Simulation summary

| Compound | Symmetry | System | Method | Remark | Result | experimental value |
|---|---|---|---|---|---|---|
| intermetallic NaCaTlSn | F-43m, cubic | - | EV93 | doubtful: the gap is so narrow that the bands may be inverted | m<sub>e</sub>* 0.13 mₑ | - |
| Li<sub>2</sub>MgSiS<sub>4</sub> | I-4, tetragonal | - | DFT (r2SCAN) | - | m<sub>e</sub>* 0.49 mₑ | - |
| copper vanadium selenide (Cu<sub>3</sub>VSe<sub>4</sub>) | Imm2, orthorhombic | - | BEEF-vdW | - | N(E) within ~0.4 eV of E<sub>F</sub> 0.431 states/eV per atom | - |
| intermetallic CaNi<sub>5</sub> | P6/mmm, hexagonal | on the lattice of GdNi5 | DFT (PBEsol) | - | N(E) within ~0.2 eV of E<sub>F</sub> 1.282 states/eV per atom; spin polarisation near the Fermi level -39.55 %; highest spin moment of any atom 0.460 μB | - |
| NbTaW4CN5 | Pm | - | DFT (r2SCAN) | - | N(E) within ~0.4 eV of E<sub>F</sub> 0.357 states/eV per atom | - |
| titanium vanadium cobalt germanide (TiV<sub>3</sub>Co<sub>4</sub>Ge<sub>4</sub>) | Pm, monoclinic | - | MACE-MPA-0 (machine-learned potential) | - | V/N 13.2 A^3/atom | - |
| barium gallium niobium oxide (Ba<sub>2</sub>GaNbO<sub>6</sub>) | P4/mmm, tetragonal | -1.6% uniaxial strain along [100] | GW (G₀W₀@PBEsol) | - | calculated smallest valence-to-conduction band gap at the same k-point 2.788 eV | - |
| ordered In<sub>0.75</sub>Ga<sub>0.25</sub>Te | Pmmm, orthorhombic | -1.6% uniaxial strain along [010] | DFT (r2SCAN) | - | V/N 28.9 A^3/atom | - |
| silver indium diselenide (AgInSe<sub>2</sub>) | P3m1, trigonal | - | PET-OMAD-S (machine-learned potential) | - | V/N 27.6 A^3/atom | AgInSe2 (I-42d): volume = 27.27 Å³/atom (diffraction) |
| intermetallic Ta<sub>4</sub>IrCu<sub>3</sub> | Pmmm, orthorhombic | +2.25% uniaxial strain along [010], other dimensions held | rev-vdW-DF2 | - | N(E) within ~0.2 eV of E<sub>F</sub> 0.771 states/eV per atom | - |
| Pt<sub>3</sub>SSe<sub>3</sub>Te<sub>2</sub> | Cm, monoclinic | +2% biaxial strain in the (001) plane | rMS-RPBEl | - | N(E) within ~0.2 eV of E<sub>F</sub> 0.304 states/eV per atom | - |
| CrAs2Se6 | R3 | +2.4% biaxial strain in the (0001) plane | rev-vdW-DF2 | - | magnetic moment per atom 0.22 Bohr magnetons per atom | - |
| intermetallic BaHg<sub>2</sub> | Imma, orthorhombic | - | DFT (r2SCAN) | - | Debye temperature (elastic) 97.19 K | - |
| intermetallic Sr<sub>2</sub>Ni<sub>4</sub>Mg<sub>3</sub>Zn<sub>3</sub> | P6/mmm, hexagonal | - | LAK | doubtful: it includes the strain energy of another functional's geometry | ΔE vs. Cmmm order 7.423 meV atom⁻¹ | - |
| YAuSi | P63/mmc | - | DFT (LDA) | - | V/N 19.6 A^3/atom | YAuSi (P63mc): volume = 20.03 Å³/atom (diffraction) |
| KSrGeO<sub>3</sub>F | P-6m2, hexagonal | - | GW (G₀W₀@PBE) | - | calculated smallest valence-to-conduction band gap at the same k-point 5.183 eV | - |
| intermetallic HfTiNi | Pnma, orthorhombic | - | OFR2 | - | ΔH<sub>f</sub> -0.34 eV/atom | - |
| Ta2Se | C2/m | - | MACE-MPA-0 (machine-learned potential) | - | V/N 18.6 A^3/atom | Ta2Se (P4/nmm): volume = 18.67 Å³/atom (diffraction) |
| Ag2ZnAlTe4 | #40 | - | r²SCAN+SOC | - | calculated bandgap energy 0.00 eV | - |
| BaLi4As2 | R-3m | on the lattice of BaLi4Sb2 | hybrid DFT (HSE06) | - | m<sub>e</sub>* 0.42 mₑ | - |
| RuNi5 | Amm2 | +3.6% biaxial strain in the (010) plane | DFT (PBEsol) | - | N(E) within ~0.2 eV of E<sub>F</sub> 1.745 states/eV per atom; spin polarisation near the Fermi level -52.10 %; highest spin moment of any atom 0.782 μB; strain energy 33.21 meV atom⁻¹; direction-averaged in-plane stress σ<sub>ip</sub> (positive for tension) 13.22 GPa | - |
| corundum-type Mg<sub>4</sub>Ta<sub>2</sub>O<sub>9</sub> | - | P-3c1 order with 50% unlike pairs | DFT (PBEsol) | - | unit cell dimension a 5.159 Å; lattice parameter c 14.01 Å; crystallographic density D<sub>x</sub> 6.201 g/cm3; mean nearest-neighbor separation 1.968 Å | Mg4Ta2O9 (P-3c1): a = 5.165, c = 14.046 Å (diffraction) |
| Be<sub>2</sub>Ag<sub>4</sub>SiGeS<sub>8</sub> | Amm2, orthorhombic | - | PET-MAD-S 1.6 (machine-learned potential) | without LO-TO splitting | top zone-centre optical mode 582 1/cm | - |
| CGe<sub>13</sub>Si<sub>2</sub> | P3m1, trigonal | - | PET-OMAD-S (machine-learned potential) | - | elastic tensor component C<sub>44</sub> 37.21 GPa; Poisson's ratio (Hill) 0.256; Vickers hardness (empirical model) 6.401 GPa; polycrystalline P-wave velocity 5.080 km/s; speed of sound (shear waves, polycrystal) 2.908 km/s; Debye temperature (elastic) 348.9 K | - |
| yttrium oxide iodide (YOI) | R-3m, rhombohedral | - | DD-r²SCANH | - | calculated smallest valence-to-conduction band gap at the same k-point 4.021 eV | - |
| CoCu<sub>3</sub>C<sub>6</sub>N<sub>6</sub> | P-31m, trigonal | - | DFT (PBEsol) | doubtful: two programs disagree under PBEsol | directionally averaged hole effective mass (harmonic mean) 1.734 mₑ | - |
| cobalt(II) niobate (CoNb<sub>2</sub>O<sub>6</sub>) | P4<sub>2</sub>/mnm, tetragonal | - | HSE12 | - | magnetic moment per atom 0.33 Bohr magnetons per atom | - |
| Cd3Zn2Te5 | Cm | - | TM | - | calculated smallest valence-to-conduction band gap at the same k-point 1.156 eV | Zn0.40Cd0.60Te (alloy, F-43m): band gap = 1.84 eV (film, 4.5 K, exciton photoluminescence plus binding energy) |
| B2 NiMn | - | -0.5% biaxial strain in the (001) plane | DFT (PBEsol) | - | calculated bandgap energy 0.00 eV | unstrained NiMn (L1_0, P4/mmm): band gap = 0 eV (a metal, no gap) |
| Ag<sub>2</sub>SiS<sub>3</sub> | P2<sub>1</sub>/c, monoclinic | +1% uniaxial strain along [010] | DFT (r2SCAN) | - | m<sub>e</sub>* 0.27 mₑ | - |
| HgCd3STe3 | R3m | - | Stillinger-Weber (force field) | without LO-TO splitting | top zone-centre optical mode 335 1/cm | - |
| lithium hexafluorohafnate (Li<sub>2</sub>HfF<sub>6</sub>) | P312, trigonal | - | hybrid DFT (HSE06) | - | calculated smallest valence-to-conduction band gap at the same k-point 9.617 eV | - |